Simulation summary

Crystal, Symmetry, Case, Theory, Remark, Result, observed
wolfram, -, -, TPSS, -, density of electronic states g(E) within roughly 0.4 eV on either side of the Fermi level 0.464 states/eV per atom, -
(110)-oriented AgLiCl2 surface, P4/mmm, 8.0 Å slab, PBEsol, -, VBM depth below vacuum 4.9 eV, -
(11-20)-oriented ordered CdS0.5Se0.5 surface, P3m1, 10.5 Å slab, PBEsol, -, theoretical lowest direct bandgap 1.491 eV, -
Sb2WO6, P-1, "Cl substitutional on O (Cl_O) (site 12 of 12), on 1 of 24 sublattice sites", HSE06, doubtful, net spin magnetization integrated over the cell 0.000 μB; largest local spin magnetic moment μ_spin 0.000 μB, -
Ni2CuO4, Fd-3m, "neutral Cu vacancy (V_Cu), calculated in a cell of 28 atoms", PBE, -, density of electronic states g(E) within roughly 0.4 eV on either side of the Fermi level 0.468 states/eV per atom; degree of spin polarisation around E_F 38.49 %; net spin magnetization integrated over the cell 1.991 μB; largest local spin magnetic moment μ_spin 0.253 μB, -
MoWSeTe3, P3m1, -, HSE06@PBE, -, theoretical largest gap near E_F 1.088 eV; theoretical E_LUMO − E_HOMO 1.088 eV, -
(001)-oriented rock-salt caesium chloride surface, Fm-3m, 6.9 Å slab, HSE06@PBE, -, VBM depth below vacuum 6.8 eV, CsCl (Pm-3m): ionisation energy 7.71 eV (photoelectric threshold)
double perovskite MoZnBa2O6, -, -, PBE, -, heat of formation -2.3 eV/atom, -
Ga4Te2SeS, P3m1, "P substituting for S, 1 in 4", LDA, doubtful: it includes the strain energy of another functional's geometry, substitution energy 1.4 eV, -
GaAl6BP8, I-4m2, "neutral antisite Al on the P sublattice (Al_P) (next to 1 B), 32-atom supercell, referenced to the pure elements", PBEsol, doubtful, E_f 2.9 eV, -
zircon-type scandium(III) phosphate, I41/amd, -, PBE, doubtful: it includes the strain energy of another functional's geometry, heat of formation -2.9 eV/atom, -
(100)-oriented PdSeS surface, Pca21, 8.5 Å slab, PBEsol, -, γ_surf 0.7 J/m^2, -
YScInN3, I4mm, "(110) surface, 9.4 Å film", HSE06, -, VBM depth below vacuum 4.2 eV, -
hexagonal antiperovskite Ba3NaN, -, "O substitutional on N (O_N), on 1 of 6 sublattice sites", r2SCAN, "doubtful: the average over energy may be far from the value at the Fermi level itself, and can even change the other way", density of electronic states g(E) within roughly 0.4 eV on either side of the Fermi level 0.739 states/eV per atom, -
Ni5Pd2, C2/m, -, revPBE, -, density of electronic states g(E) within roughly 0.2 eV on either side of the Fermi level 1.517 states/eV per atom; degree of spin polarisation around E_F -76.72 %; largest local spin magnetic moment μ_spin 0.705 μB, -
Fe, -, "(110) film, about 8 Å thick, with Co for the outermost Fe", WC, -, density of electronic states g(E) within roughly 0.2 eV on either side of the Fermi level 1.023 states/eV per atom; degree of spin polarisation around E_F -63.08 %; largest local spin magnetic moment μ_spin 2.533 μB, -
(001)-oriented aluminum orthophosphate surface, P21, 13.5 Å slab, PBE, -, electron affinity 3.3 eV, -
orthorhombic InS, Pnnm, -, PBEsol, -, cell volume per atom 23 Å3/atom, volume 23.29 Å³/atom (diffraction)
alpha-MoO3, Pnma, "sheet, 1 layer", LDA, -, theoretical lowest direct bandgap 2.458 eV, "MoO3 (orthorhombic alpha-MoO3, Pnma): smallest direct gap 3.2 eV (nanostructure, diffuse reflectance spectroscopy)"
In2AlSb2As, P3m1, "(11-20) surface, 6.6 Å film", PBEsol, -, γ_surf 0.5 J/m^2, -
ZrSi5N8, I-4, "neutral O interstitial, 28-atom cell, from the pure elements", r2SCAN+rVV10, doubtful: it includes the strain energy of another functional's geometry, E_f -0.1 eV, -
CdI2-type platinic oxide, -, "sheet, 4L", r2SCAN+D3(BJ), -, VBM depth below vacuum 7.3 eV, -
SnCuO2, P4mm, "sheet, 3 layers", LDA, doubtful, energy of cleavage 0.5 J/m^2, -
Sr2AgO4, I4/mmm, -, PBE, -, heat of formation -1.6 eV/atom, -
(11-20)-oriented AlInCu2O4 surface, P-3m1, 7.8 Å slab, HSEsol, -, electron affinity 4.0 eV, -
SnPb2Hg, Cm, -, PET-OMAD-S (machine-learned potential), doubtful, Hill shear modulus 6.46 GPa; modulus of elasticity (Hill average) 18.47 GPa; ω_max(Γ) of the simulation cell 97.60 cm⁻¹; Voigt-Reuss-Hill Poisson ratio ν_VRH 0.430; polycrystalline longitudinal sound velocity 2.178 km s⁻¹; transverse acoustic velocity v_T in polycrystalline form 0.763 km s⁻¹, -
FeMnCl4, C2/m, "sheet, 1L", rVV10, -, D(E_F) 0.815 states/eV per atom; degree of spin polarisation around E_F -100 %; largest local spin magnetic moment μ_spin 4.346 μB, -
Zr2HfN3, I4/mmm, "C substitutional on N (C_N) (next to 4 Hf and 2 Zr), doped with 6.67% carbon", TPSS, -, density of electronic states g(E) within roughly 0.4 eV on either side of the Fermi level 0.296 states/eV per atom, -
indium(II) telluride, R3m, -, r2SCAN+D3(BJ), -, theoretical energy band gap 0.7 eV, "InTe (tetragonal TlSe-type, I4/mcm): band gap 0.4 eV (77 K, scanning tunnelling spectroscopy)"
(110)-oriented L10 PtCo surface, -, 5.7 Å slab, rVV10, doubtful: it includes the strain energy of another functional's geometry, γ_surf 2.3 J/m^2, -
Hf3S3Te2Se, P31m, "sheet, 1L", PBE, doubtful: it includes the strain energy of another functional's geometry, heat of formation -1.3 eV/atom, -
(100)-oriented Pb3STe2 surface, I4/mmm, 4.5 Å slab, PBEsol, -, avg. NN distance r_NN 2.899 Å; geometric slab thickness excluding atomic radii 2.657 Å; minimum interatomic distance 2.746 Å, -